Calculated properties

Within HSEsol, beryllium telluride (BeTe) [No. 216] is found to have a calculated band-gap energy of 2.54 eV. Experimentally, BeTe (F-43m) has a band gap of 2.8 eV (zinc blende, 300 K, indirect, optical reflection).

HGaO2 [Pnnm] (on the lattice of HAlO2) was studied in HSE06@PBE, where its calculated band-gap energy equals 6.44 eV. When HGaO2 (Pnma) is measured, the band gap is 5.27 eV (film).